Computed values

Q: What does LDA (VWN) give for CrMo<sub>2</sub>WN<sub>4</sub> in P3m1, no. 156 (-1% biaxial strain in the (0001) plane) (remark: doubtful)?
A: The calculated E<sub>gap</sub> is 0.00 eV.

Task: estimate the PW91 result for ZnPbS<sub>2</sub> in R-3m, no. 166.
Answer: calculated E<sub>gap</sub> 0.16 eV

Task: estimate the HSE06+D3(BJ) result for TaSTe in F-43m.
Answer: calculated E<sub>gap</sub> 0.00 eV

Task: estimate the HSE06@PBE result for ordered Ge<sub>2.5</sub>Si<sub>0.5</sub>N<sub>4</sub> in F-43m, no. 216 (+2% biaxial strain in the (111) plane).
Answer: calculated E<sub>gap</sub> 2.69 eV

Q: What does DFT (r2SCAN) give for famatinite Cu<sub>3</sub>SbS<sub>4</sub> (-0.75% biaxial strain in the (001) plane)?
A: The calculated E<sub>gap</sub> is 0.00 eV.
When unstrained Cu3SbS4 (tetragonal famatinite, I-42m) is measured, the band gap is 0.9 eV (ceramic, 300 K, diffuse reflectance).

Q: What does HSEsol give for NaLiH2 in P4/mmm (+2% biaxial strain in the (001) plane, other dimensions held)?
A: The calculated E<sub>gap</sub> is 4.53 eV.

Q: What does DFT (r2SCAN) give for ZnSn<sub>3</sub>O<sub>4</sub> in R3m, no. 160 (at 1 GPa)?
A: The calculated E<sub>gap</sub> is 1.38 eV.

Task: estimate the hybrid DFT (HSE06) result for ordered GeS<sub>0.5</sub>Se<sub>0.5</sub> in R-3m, no. 166 (at 0.5 GPa).
Answer: calculated E<sub>gap</sub> 0.00 eV
In the lab, GeS0.5Se0.5 (alloy, Pnma) at ambient pressure shows a band gap of 1.38 eV (polarised absorption and photoreflectance).

Q: What does DFT-LDA give for Cr<sub>2</sub>CuAgO<sub>4</sub> in C2/m, no. 12 (+6.75% shear strain between [100] and [010])?
A: The calculated E<sub>gap</sub> is 0.44 eV.

Task: estimate the DFT (PBEsol) result for HfSiC<sub>2</sub> in P6<sub>3</sub>mc, no. 186 (at 7.5 GPa).
Answer: calculated E<sub>gap</sub> 0.93 eV

Q: What does DFT (PBEsol) give for PbTaSe<sub>2</sub> in P-6m2, no. 187 (at 1 GPa)?
A: The calculated E<sub>gap</sub> is 0.00 eV.
As measured, PbTaSe2 (P-6m2) at ambient pressure has a band gap of 0 eV (a metal, no gap).

Task: estimate the DFT (PBE) result for an atomically thin sheet of GeBiSbTe4 (in-plane strain: -2%, biaxial).
Answer: calculated E<sub>gap</sub> 0.52 eV

Task: estimate the GW (G0W0 from PBE) result for BiTaK<sub>2</sub>O<sub>6</sub> in Fm-3m, no. 225.
Answer: calculated E<sub>gap</sub> 1.92 eV

Task: estimate the vdW-DF-cx result for ordered TiCl<sub>1.5</sub>I<sub>1.5</sub> in Pm, no. 6 (+2.25% uniaxial strain along [010]) (remark: doubtful: the gap is so narrow that the bands may be crossed or inverted).
Answer: calculated E<sub>gap</sub> 0.09 eV

Task: estimate the DFT (r2SCAN) result for SnTi<sub>3</sub>Y<sub>4</sub>O<sub>14</sub> in R-3m, no. 166 (+4.5% shear strain between [1-100] and [11-20]).
Answer: calculated E<sub>gap</sub> 3.38 eV

Q: What does GFN1-xTB (tight binding) give for W2S3Se in Pmn21?
A: The calculated E<sub>gap</sub> is 1.59 eV.